Computed values

Within r²SCAN+SOC, TaW5Au2 (P-4m2) is found to have a computed band gap of 0.00 eV.

Within N12, NbVO$_{5}$ (P2$_{1}$/m) is found to have a computed band gap of 1.86 eV.

Y$_{3}$NiZn$_{2}$Al$_{3}$ (P-62m) was studied in HISS, where its computed band gap equals 0.00 eV.

Within r²SCAN+rVV10, the (110) facet of Zr$_{5}$RuCo$_{4}$ (P4/mmm) (thickness t = 4.5 Å) is found to have a computed band gap of 0.00 eV.

ordered Hg$_{0.25}$Mg$_{0.625}$Cd$_{0.125}$Te (Pm) was studied in HSEsol, where its computed band gap equals 1.35 eV.

CdSnO3 (Pnma) was studied in HSE06, where its computed band gap equals 2.53 eV. Experiment gives it a band gap of 3.0 eV (powder).

The (100) surface of Li2WO4-IV (C2/c) (9.8 Å film) was studied in vdW-DF-C09, where its computed band gap equals 3.71 eV. In experiments on bulk Li2WO4 (R-3), the optical gap is 4.1 eV (direct-transition Tauc fit, Kubelka-Munk Tauc plot).

Within HLE16, Rb2PuCl6 (P-3m1) is found to have a computed band gap of 0.38 eV.

Within HSE06, the (11-20) facet of CsICl$_{6}$ (R-3m) (thickness t = 20.0 Å) is found to have a computed band gap of 3.07 eV.

Within HISS, a (110) thin film of Rh$_{5}$Ni (slab thickness ca. 8 Å, Miller indices {100} in the underlying cubic lattice, Pt substitution at the outermost Ni positions) is found to have a computed band gap of 0.00 eV.

Within r²SCAN+SOC, Sc$_{2}$Cu$_{3}$ (I4/mmm) is found to have a computed band gap of 0.00 eV.

Within HSE06, the (110) surface of Ca2Bi3 (C2/m) (12.0 Å film) is found to have a computed band gap of 0.00 eV.

Within HSE12+SOC, a (100) thin film of Sc$_{2}$AlN$_{3}$ (slab thickness ca. 11 Å, Miller indices {211} in the underlying cubic lattice, Y substitution at the outermost Sc positions) is found to have a computed band gap of 0.00 eV.

Within mBJ, ordered CdSe$_{0.5}$Te$_{0.5}$ (I-42d) is found to have a computed band gap of 1.71 eV.

The (010) facet of Ba$_{6}$O$_{5}$F (C2/m) (thickness t = 11.6 Å) was studied in HSE06, where its computed band gap equals 0.00 eV.

Within HSE06, Sc$_{5}$PtAu$_{4}$ (P4/mmm) is found to have a computed band gap of 0.00 eV.

The (110) facet of Co$_{4}$PtNi$_{4}$ (I4/mmm) (thickness t = 21.2 Å) was studied in PBEsol, where its computed band gap equals 0.00 eV.

ordered CdS$_{0.75}$Se$_{0.25}$ (Pmmm) was studied in HSE06, where its computed band gap equals 0.79 eV.

PtSeO$_{4}$ (Cmcm) was studied in PBE0-1/3, where its computed band gap equals 3.17 eV.

Within BEEF-vdW, Y$_{4}$ScSb$_{5}$ (I4/m) is found to have a computed band gap of 0.00 eV.

Cu2MgTiSTe3 (Cm) was studied in HSE06, where its computed band gap equals 1.22 eV.

Zr$_{4}$CoAg (P4/mmm) was studied in HSE06, where its computed band gap equals 0.00 eV.

The (100) facet of Mn$_{2}$Ga$_{5}$ (P4/mbm) (thickness t = 4.3 Å) was studied in LDA, where its computed band gap equals 0.00 eV.

The (11-20) facet of InSnSb (P3m1) (thickness t = 6.4 Å) was studied in HISS+SOC, where its computed band gap equals 0.00 eV.

Within HSE06@PBE, HfSnS$_{4}$ (Imma) is found to have a computed band gap of 1.19 eV.

Within evGW0@r²SCAN, CdI2-type silicon(IV) sulfide is found to have a computed band gap of 2.61 eV.

CdBiSb (P3m1) was studied in HSE06, where its computed band gap equals 0.00 eV.

Within sX-LDA, a (11-20) film of ZnAlPS (about 13 Å thick (on the ordered crystal's own axes), with N for the outermost P) is found to have a computed band gap of 2.31 eV.

The (100) facet of Rb$_{2}$PdH$_{4}$ (P4$_{2}$/mnm) (thickness t = 5.8 Å) was studied in HSE06, where its computed band gap equals 4.10 eV.

Within r²SCANh, PdGeSe$_{3}$ (C2/m) is found to have a computed band gap of 1.54 eV.

The (0001) facet of MgNi$_{2}$Cu$_{3}$ (R-3m) (thickness t = 18.8 Å) was studied in HSE06, where its computed band gap equals 0.00 eV.

The (100) facet of Pt$_{4}$Zn$_{3}$Ga (I4/mmm) (thickness t = 6.0 Å) was studied in HISS, where its computed band gap equals 0.00 eV.